Q: What does r2SCAN meta-GGA give for BaLa<sub>2</sub>NiO<sub>5</sub> (No. 140)?
A: The cell volume per atom is 15.3 Å³ per atom.

Q: What does r2SCAN meta-GGA give for SnSi<sub>2</sub>Se<sub>4</sub>S<sub>2</sub> (No. 72)?
A: The calculated energy band gap is 2.06 eV.

Task: estimate the DFT (PBEsol) result for Zr<sub>2</sub>Ge (No. 140).
Answer: modulus of elasticity in shear 88 GPa and Young's modulus 216 GPa

Task: estimate the r2SCAN+rVV10 result for ordered Zr<sub>0.5</sub>Ti<sub>0.5</sub>Te (No. 187).
Answer: mass density 7.27 g/cm3, formation energy ΔE<sub>cp</sub> relative to the most competing phases 48 meV per atom, cohesive energy 4.88 eV atom⁻¹ and total DOS at the Fermi energy 0.17 per eV per atom

Task: estimate the r2SCAN, from the Fermi surface result for ThAl<sub>2</sub> (No. 191).
Answer: average Drude plasma frequency 2.18 eV

Q: What does HSE06 hybrid DFT give for W9O25 (P2/m)?
A: The calculated energy band gap is 0.00 eV.

Task: estimate the r2SCAN+rVV10 result for LiMg2AlTeSe3 (P-3m1).
Answer: modulus of elasticity in shear 23 GPa and Young's modulus 58 GPa

Task: estimate the r2SCAN+rVV10 result for BaSiTeO<sub>6</sub> (No. 149).
Answer: mass density 5.20 g/cm3, formation energy ΔE<sub>cp</sub> relative to the most competing phases 4 meV per atom and cohesive energy 5.31 eV atom⁻¹

Q: What does r2SCAN+rVV10 give for Sr<sub>2</sub>Sc<sub>2</sub>O<sub>5</sub> (No. 166)?
A: The magnetization M is 0.00 μB per atom.

Q: What does r2SCAN+rVV10 give for La<sub>4</sub>GaTe<sub>3</sub> (No. 65)?
A: The E<sub>f</sub> is -1.56 eV atom⁻¹.

Q: What does HSE06 hybrid DFT give for GeS (No. 63)?
A: The calculated minimum direct band gap is 0.71 eV and the calculated energy gap including spin-orbit interaction is 0.57 eV.
In the lab, GeS (Pnma) shows a smallest direct gap of 1.7 eV (single crystal, 20 K, photoreflectance). In the lab, GeS (orthorhombic, Pnma) shows a band gap of 1.65 eV (direct).

Q: What does r2SCAN meta-GGA give for BaV<sub>4</sub>C<sub>4</sub> (No. 65)?
A: The magnetization M is 0.00 μB per atom.